Computed values

crystal	space group	system	method	remark	result	observed
In3GaAl2N6	C2	Cd dopant on an Al site (Cd_Al), 1 in 8	HSE06	doubtful: a missing or small moment may come from starting with too little spin, or none	calculated widest gap near the Fermi level 1.695 eV; calculated gap between filled and empty levels 0.000 eV	-
CsAgSnCl6	P312	neutral interstitial Cu atom (Cu_i), 27-atom cell	revM11	doubtful	calculated widest gap near the Fermi level 6.094 eV	-
Mg2Zn4S5Se	Cm	In dopant on a Zn site (In_Zn) (site 2 of 4), 1 in 12	mTASK	-	calculated widest gap near the Fermi level 2.439 eV; calculated gap between filled and empty levels 0.556 eV	-
NaBa3SbO6	R-3c	neutral vacancy on the Ba sublattice (V_Ba), 44-atom cell	PBEsol	-	calculated widest gap near the Fermi level 3.160 eV; calculated gap between filled and empty levels 0.000 eV	-
Y2NCl3	Pbcn	S dopant on a Cl site (S_Cl) (3-fold site), 1 in 12	mBEEF	-	calculated widest gap near the Fermi level 3.069 eV; calculated gap between filled and empty levels 0.738 eV	-
Cd4Sn8Zn4O15N	Cm	-	LDA	-	calculated widest gap near the Fermi level 0.259 eV; calculated gap between filled and empty levels 0.000 eV	-
1T-PtS2	P-3m1	Re dopant on a Pt site (Re_Pt), 1 in 9	r²SCAN-L	-	calculated widest gap near the Fermi level 0.528 eV; calculated gap between filled and empty levels 0.528 eV	undoped PtS2 (P-3m1): band gap = 0.95 eV
K3NiO2	P42/mnm	neutral K vacancy (12-fold site), 24-atom cell	AM05	doubtful	calculated widest gap near the Fermi level 1.035 eV	-
RaCd2P2	I4/mmm	-	mBJ	-	calculated widest gap near the Fermi level 0.983 eV; calculated gap between filled and empty levels 0.983 eV	-
GaAl4As2Sb3	Cm	-	HSE06	-	calculated widest gap near the Fermi level 1.437 eV; calculated gap between filled and empty levels 1.437 eV	-
LaZr2NbO8	I-4	-	HSE06	-	calculated widest gap near the Fermi level 5.026 eV; calculated gap between filled and empty levels 5.026 eV	-
BaTl2Cr2O8	R-3m	neutral antisite Tl on the Cr sublattice (Tl_Cr), 26-atom cell	HSE06	-	calculated widest gap near the Fermi level 0.938 eV; calculated gap between filled and empty levels 0.122 eV	-
Be2BO3F	R-3c	Sn substituting for B, 1 in 6	HISS	-	calculated widest gap near the Fermi level 3.884 eV; calculated gap between filled and empty levels 2.648 eV; net spin moment of the cell 1 μB; largest spin moment on one atom 0.145 μB	-
GeSi4C5	C2	Al dopant on a Ge site (Al_Ge), 1 in 4	HSE06	-	calculated widest gap near the Fermi level 1.267 eV; calculated gap between filled and empty levels 0.000 eV	-
CuSiO3	Pmma	-	HSE06+D3(BJ)	not the ground state; doubtful	calculated widest gap near the Fermi level 3.804 eV	CuSiO3 (dehydrated dioptase, R-3): band gap = 3.52 eV (powder, 300 K, UV-VIS reflectance)
Sc2InN3	P2/m	neutral In vacancy, 24-atom cell	revM06	doubtful: the moment doesn't fit the electron count, so bands are partly filled on this k-mesh	calculated widest gap near the Fermi level 0.720 eV; calculated gap between filled and empty levels 0.000 eV; net spin moment of the cell 1.5 μB; largest spin moment on one atom 0.447 μB	-
CsRbCd2P2	P-3m1	C substituting for P, 1 in 8	MS1	doubtful	calculated widest gap near the Fermi level 0.406 eV	-
SrTiP2O8	C2/c	Cl substituting for O (site 4 of 4), 6.25% Cl	r2SCAN	-	calculated widest gap near the Fermi level 2.553 eV; calculated gap between filled and empty levels 0.000 eV	undoped SrTiP2O8 (phase not stated): optical gap = 3.6 eV (UV absorption edge, UV-Vis absorption)
Lu2Si2O7	C2/m	-	HSE03	-	calculated widest gap near the Fermi level 6.245 eV; calculated gap between filled and empty levels 6.245 eV	optical gap = 7.15 eV (10 K, exciton peak in synchrotron VUV luminescence excitation)
Pb4S3Se	P-1	As substituting for Se, 1 in 4	HSE06	-	calculated widest gap near the Fermi level 0.410 eV; calculated gap between filled and empty levels 0.000 eV	-
Cd2Hg2SSe3	P3m1	neutral Se vacancy (site 2 of 3), 32-atom cell	HSE06	-	calculated widest gap near the Fermi level 1.393 eV; calculated gap between filled and empty levels 1.393 eV	-
CdHgS2	Pna21	Se dopant on a S site (Se_S) (site 2 of 2), 1 in 16	N12-SX	-	calculated widest gap near the Fermi level 1.368 eV; calculated gap between filled and empty levels 1.368 eV	-
Li2CaHfF8	I-4	neutral Hf self-interstitial (Hf_i), 24-atom cell	HSE06	-	calculated widest gap near the Fermi level 4.612 eV; calculated gap between filled and empty levels 1.763 eV; net spin moment of the cell 2 μB; largest spin moment on one atom 0.273 μB	-
vacancy-ordered double perovskite Rb2TiBr6	-	-	PBEsol	-	calculated widest gap near the Fermi level 1.420 eV; calculated gap between filled and empty levels 1.420 eV	-